GGA-PBE gives Ti3CoPd2Ge3 (Amm2) a length of lattice vector a of 3.735 Å, a b-axis lattice constant of 11.46 Å, a length of lattice vector c of 6.381 Å, a D_calc of 7.704 g/cm3, an average nearest-neighbor distance ⟨d_NN⟩ of 2.494 Å and a distance from titanium to the closest atom in its first coordination shell of 2.645 Å.
GGA-PBEsol predicts that orthorhombic Hf2TiNbN4 (Pmmm) (under biaxial strain of +1% in the (100) plane) has a length of lattice vector a of 3.084 Å, a b-axis lattice constant of 4.449 Å, a length of lattice vector c of 6.313 Å, a D_calc of 10.62 g/cm3, an average nearest-neighbor distance ⟨d_NN⟩ of 2.188 Å and a distance from nitrogen to the closest atom in its first coordination shell of 2.155 Å.
GGA-PBE predicts that orthorhombic Fe2Co3PdNi2 (Pmm2) has a length of lattice vector a of 3.617 Å, a b-axis lattice constant of 3.645 Å, a length of lattice vector c of 7.111 Å, a D_calc of 9.072 g/cm3 and an average nearest-neighbor distance ⟨d_NN⟩ of 2.501 Å.
PBE+D3(BJ) gives trigonal In9Al2GaTe3Se9 (P31m) a length of lattice vector a of 6.994 Å, a length of lattice vector c of 16.91 Å, a D_calc of 5.219 g/cm3, an average nearest-neighbor distance ⟨d_NN⟩ of 2.655 Å, a distance from gallium to the closest atom in its first coordination shell of 2.629 Å and a longest center-to-vertex distance in the Ga coordination polyhedron of 2.692 Å.
GGA-PBEsol predicts that monoclinic La3Sc2P5 (C2/m) (P = 6 GPa) has a length of lattice vector a of 13.01 Å, a b-axis lattice constant of 3.949 Å, a length of lattice vector c of 9.689 Å, a D_calc of 5.060 g/cm3, an average nearest-neighbor distance ⟨d_NN⟩ of 2.721 Å and an average nearest-neighbor distance at the 6-coordinate P site of 2.795 Å.
GGA-PBEsol gives monoclinic ZrTi3Mo4Si8 (C2) a length of lattice vector a of 5.912 Å, a b-axis lattice constant of 10.25 Å, a length of lattice vector c of 8.434 Å, a D_calc of 5.851 g/cm3, an average nearest-neighbor distance ⟨d_NN⟩ of 2.563 Å and a lattice parameter β (conventional cell) of 110.5 °.
GGA-PBEsol gives orthorhombic MoAg (Cmmm) a length of lattice vector a of 3.412 Å, a b-axis lattice constant of 4.009 Å, a length of lattice vector c of 4.605 Å, a D_calc of 10.74 g/cm3 and an average nearest-neighbor distance ⟨d_NN⟩ of 2.632 Å.
GGA-PBEsol gives IrPtNi6Si8 (Pm) a length of lattice vector a of 5.197 Å, a b-axis lattice constant of 3.389 Å, a length of lattice vector c of 11.41 Å, a D_calc of 7.968 g/cm3, an average nearest-neighbor distance ⟨d_NN⟩ of 2.295 Å and a lattice parameter β (conventional cell) of 90.14 °.
GGA-PBE predicts that orthorhombic TiNbSi4 (F222) (under biaxial strain of -2.4% in the (010) plane) has a length of lattice vector a of 4.706 Å, a b-axis lattice constant of 8.404 Å, a length of lattice vector c of 8.417 Å, a D_calc of 5.050 g/cm3, an average nearest-neighbor distance ⟨d_NN⟩ of 2.493 Å and a distance from silicon to the closest atom in its first coordination shell of 2.473 Å.
DFT-LDA predicts that WC-type NbN (P-6m2) has a length of lattice vector a of 2.919 Å, a length of lattice vector c of 2.840 Å, a D_calc of 8.471 g/cm3, an average nearest-neighbor distance ⟨d_NN⟩ of 2.204 Å, a distance from niobium to the closest atom in its first coordination shell of 2.204 Å and a longest center-to-vertex distance in the Nb coordination polyhedron of 2.204 Å. In the lab, it shows a = 2.95, c = 2.772 Å (WC type, N-deficient, NbN0.80-NbN0.90). In the lab, NbN (cubic, Fm-3m) shows a density of 8.47 g/cm³ (298 K).
GGA-PBEsol gives EuAgBi (P63/mmc) (+2% biaxial strain in the (0001) plane) a length of lattice vector a of 4.959 Å, a length of lattice vector c of 7.552 Å, a D_calc of 9.682 g/cm3, an average nearest-neighbor distance ⟨d_NN⟩ of 3.052 Å, a distance from bismuth to the closest atom in its first coordination shell of 2.863 Å and a longest center-to-vertex distance in the Bi coordination polyhedron of 2.863 Å. In experiments on unstrained EuAgBi (P63/mmc), a = 4.877, c = 8.139 Å (diffraction).
GGA-PBE gives orthorhombic YNi5Sb (Pnma) a length of lattice vector a of 7.996 Å, a b-axis lattice constant of 4.934 Å and a length of lattice vector c of 10.13 Å.